compound; space group; system; theory; cell volume per atom [A^3/atom]; measured
tetragonal Au₄V; No. 139; (001) in-plane biaxial strain of -1.5%; MACE-MPA-0 (machine-learned potential); 17; -
BaV2PdO8; P-3; +1% biaxial strain in the (11-20) plane; r2SCAN meta-GGA; 14; -
monoclinic ThCdNa₂Te₄; No. 10; -; r2SCAN meta-GGA; 32; -
InGaBP3; P63mc; -1% biaxial strain in the (0001) plane; PET-OMAD-S (machine-learned potential); 18; -
tetragonal AlZn₃Ca; No. 107; at 2 gigapascals; GGA-PBEsol; 18; -
Cs3RbPd2Te2Se2; P1; -; r2SCAN meta-GGA; 35; -
ilmenite-type MnNaCl₃; -; (112̄0) in-plane biaxial strain of -3%; SevenNet-l3i5 (machine-learned potential); 23; unstrained MnNaCl3 (R-3): volume 23.36 Å³/atom (diffraction)
orthorhombic Zn₃AuCu₂La₃Mg₃; No. 44; -; BEEF-vdW; 22; -
monoclinic Al₂Cs₂As₂S; No. 12; at 8 gigapascals; r2SCAN meta-GGA; 25; -
trigonal Al₃BP₃Sb; No. 156; -; r2SCAN meta-GGA; 20; -
rhombohedral YRbS₂; No. 166; at 1 gigapascals; PET-OMAD-S (machine-learned potential); 26; YRbS2 (R-3m) at ambient pressure: volume 26.95 Å³/atom (302 K, diffraction)
rhombohedral Hg₆CdSe₇; No. 160; -; r2SCAN meta-GGA; 29; -
Al2B3P4Sb; R3m; -; PET-OMAD-S (machine-learned potential); 16; -
orthorhombic ordered ZnS₀.₄Te₀.₆; No. 44; -; PBEsol+D3; 24; -
triclinic Zr₂Cd₃Cs₂S₈; No. 2; -; MACE-MPA-0+D3(BJ) (machine-learned potential); 29; -
Al6N5P; P31m; -2.4% biaxial strain in the (0001) plane; PET-OMAD-S (machine-learned potential); 11; -
cubic Ga₂Mg₆N; No. 225; -; HSEsol+SOC; 17; -
orthorhombic AlSc₂LaN₄; No. 47; -; r2SCAN meta-GGA; 12; -
rhombohedral Zn₃CdSeTe₃; No. 160; at 2 gigapascals; Stillinger-Weber (force field); 27; -
orthorhombic Al₃Mo₂; No. 43; -; r2SCAN meta-GGA; 15; -
wurtzite BP; No. 186; -; r2SCAN meta-GGA; 12; BP (F-43m): volume 11.77 Å³/atom (diffraction)
rhombohedral Y₂NiGeO₆; No. 148; -; GGA-PBEsol; 11; -
Zn2SiO4; I-42m; -0.5% uniaxial strain along [001]; MACE-MPA-0 (machine-learned potential); 13; unstrained Zn2SiO4 (R-3): volume 12.42 Å³/atom (diffraction)
rhombohedral Li₂CsAsBr₆; No. 148; -; r2SCAN+SOC; 34; -
tetragonal GaCo₂Y₃; No. 123; (001) in-plane biaxial strain of -2.25%; r2SCAN meta-GGA; 20; -
tetragonal B₂CS; No. 122; -; DFT-LDA; 9; -
orthorhombic GaIrLaCa; No. 38; -; GGA-PBEsol; 24; -
tetragonal NiPdGe; No. 129; -; MS-PBEl; 13; -
monoclinic Ge₃Si₆C; No. 8; +3% uniaxial deformation along [001]; r2SCAN+rVV10; 19; -
rhombohedral Sb₂Se₂Te; No. 166; -; DFT-LDA; 27; Sb2Se2Te (R3m): volume 28.79 Å³/atom (diffraction)
cubic AlYF₆; No. 225; (001) in-plane biaxial strain of +1.5%; mBEEF; 16; -
hexagonal PtRhRu₄; No. 187; -; r2SCAN meta-GGA; 14; -